Within PW91, HfMoCP in P3m1 is found to have a volume per atom of 13.9 A^3/atom.
zinc blende aluminium phosphide (strained +2.25% in shear between [001] and [110]) was studied in PET-MAD-S 1.6+D3(BJ) (machine-learned potential), where its energy difference ΔE with respect to the unstrained lattice equals 2.138 meV per atom and its shear stress equals 1.474 GPa.
Mo₂RuCu in P4mm, #99 was studied in r²SCAN+D3(BJ), where its formation enthalpy equals 0.22 eV per atom.
CuPd in Pm-3m, #221 (in the BePd lattice) was studied in PBE (remark: doubtful), where its D(E) averaged from about 0.2 eV below to about 0.2 eV above EF equals 0.623 states/eV per atom.
Experimentally, MgY (Pm-3m) has a volume of 27.20 Å³/atom (diffraction). B2 MgY in Pm-3m was studied in PBEsol, where its volume per atom equals 26.5 A^3/atom.
As measured, Al (Fm-3m) at ambient pressure has a longitudinal speed of sound of 6320 m/s (acoustic wave velocities), a transverse speed of sound of 3.04 km/s (polycrystal, 295 K) and a Debye temperature of 375 K. Within PET-OMAD-S (machine-learned potential), aluminium (at 10 gigapascals) is found to have a polycrystalline longitudinal sound velocity of 7.954 km/s, a polycrystalline shear wave velocity of 4.258 km/s and an elastic Debye temperature θD of 578.6 K.
Ti₂AlN in P6₃/mmc, #194 (biaxially strained by -1% in the (0001) plane) was studied in PET-MAD-S 1.6 (machine-learned potential), where its energy difference ΔE with respect to the unstrained lattice equals 2.192 meV per atom and its average in-plane stress (tensile positive) equals -2.647 GPa.
Within PET-OMAD-S (machine-learned potential), Al₂NP in R-3m, #166 is found to have a K0 of 158 GPa.
HgCd₂S₃ in P3m1, #156 was studied in PBEsol, where its crystal density equals 5.763 g/cm3, its average nearest-neighbor distance equals 2.531 angstrom, its lattice parameter along the a axis equals 4.141 angstrom, its lattice parameter c equals 10.12 angstrom and its average distance from the Cd site to its 4 nearest neighbors equals 2.529 angstrom.
As measured, Na (Im-3m) at ambient pressure has a volume of 39.49 Å³/atom (293 K, diffraction). Within LDA, bcc elemental sodium (at 2 gigapascals) is found to have a volume per atom of 28.2 A^3/atom.
Within r2SCAN, WCo2Al in P4/mmm is found to have a volume per atom of 12.0 A^3/atom.
Measurements on HfW2 (Fd-3m) find a volume of 18.28 Å³/atom (diffraction). C15 HfW₂ was studied in r2SCAN, where its volume per atom equals 18.2 A^3/atom.